Calculated properties

| formula | symmetry | measured | functional | remark | result |
|---|---|---|---|---|---|
| PbGeO3 | Pm-3m | PbGeO3 (phase not stated): optical gap = 3.94 eV (powder, nanostructure, flower-like microstructures of nanorods 100-300 nm wide, optical absorption edge) | DFT-HSE06 | - | theoretical direct band gap 3.01 eV; theoretical band gap with SOC 0.83 eV; theoretical lowest direct energy gap with spin–orbit effects 2.95 eV |
| Na₂NiPO₄F | P2₁/c | - | r²SCAN+U | - | theoretical direct band gap 4.53 eV |
| Au₃K₇O₂ | I4/mmm | - | DFT-HSE06 | - | theoretical direct band gap 1.64 eV; theoretical band gap with SOC 1.51 eV; theoretical lowest direct energy gap with spin–orbit effects 1.59 eV |
| Ir₄Ta₃LiSb₄ | I4̄2m | - | DFT-HSE06 | - | theoretical direct band gap 1.82 eV; theoretical band gap with SOC 1.25 eV; theoretical lowest direct energy gap with spin–orbit effects 1.71 eV |
| Li3NdTb2Se6 | C2/m | - | DFT-HSE06 | 4f levels left out | theoretical direct band gap 2.81 eV |
| Na₂ZnFeP₂O₈ | P2₁/c | - | r²SCAN+U | - | theoretical direct band gap 3.39 eV |
| cesium sodium lanthanum chloride | C2/m | - | DFT-HSE06 | - | theoretical direct band gap 6.55 eV; theoretical band gap with SOC 6.49 eV |
| UIn₂Br₂Cl₄ | C2/m | - | DFT-HSE06 | - | theoretical direct band gap 3.05 eV |
| C₂₀H₂₅NO₅ | P1 | - | DFT-HSE06 | - | theoretical direct band gap 4.87 eV; theoretical band gap with SOC 4.84 eV |
| NpAg₂KBr₈ | P1̄ | - | DFT-HSE06 | - | theoretical direct band gap 0.52 eV |
| C3H4N4Na2O7 | C2/c | - | DFT-HSE06 | - | theoretical direct band gap 2.82 eV; theoretical band gap with SOC 2.81 eV |
| HgCuRbF₆ | Imma | - | DFT-HSE06 | - | theoretical direct band gap 2.87 eV; theoretical band gap with SOC 2.77 eV |
| UCdNa₂Te₄ | P2/m | - | DFT-HSE06 | - | theoretical direct band gap 1.58 eV |
| CaCr₂O₉P₂ | Pnma | - | DFT-HSE06 | - | theoretical direct band gap 3.81 eV |
| MgCaSbI | R3̄m | - | DFT-HSE06 | - | theoretical direct band gap 2.75 eV; theoretical band gap with SOC 1.85 eV; theoretical lowest direct energy gap with spin–orbit effects 2.53 eV |
| PdTa₂Se₅ | Cmcm | - | DFT-HSE06 | - | theoretical direct band gap 0.09 eV; theoretical band gap with SOC 0.11 eV; theoretical lowest direct energy gap with spin–orbit effects 0.13 eV |
| TaAgBr₆ | C2/m | - | DFT-HSE06 | - | theoretical direct band gap 1.81 eV; theoretical band gap with SOC 1.76 eV; theoretical lowest direct energy gap with spin–orbit effects 1.76 eV |
| TlCuPaSe3 | Cmcm | - | DFT-HSE06 | - | theoretical direct band gap 2.20 eV |
| Rb2TcF7 | Pmmn | - | DFT-HSE06 | - | theoretical direct band gap 3.93 eV |
| calcium manganese oxide | Cmcm | CaMnO3 (Pnma): band gap = 1.55 eV (onset of optical conductivity) | r²SCAN+U | - | theoretical direct band gap 1.52 eV |
| CoAsP | P2₁ | - | DFT-r2SCAN | - | theoretical direct band gap 0.38 eV |
| Ag₅AsSe₄Cl₂ | Amm2 | - | r²SCAN+rVV10 | - | theoretical direct band gap 0.81 eV |
| Mo₃Na₂Te₃O₁₆ | C2 | band gap = 2.95 eV | GW (G0W0 from r²SCAN) | - | theoretical direct band gap 4.55 eV; spectral weight of the quasiparticle peak at the VBM 0.76; spectral weight of the quasiparticle peak at the CBM 0.77; theoretical band gap with SOC 4.40 eV; theoretical lowest direct energy gap with spin–orbit effects 4.54 eV |
| UCs₂F₈ | Imm2 | - | DFT-HSE06 | - | theoretical direct band gap 4.65 eV; theoretical band gap with SOC 4.09 eV; theoretical lowest direct energy gap with spin–orbit effects 4.09 eV |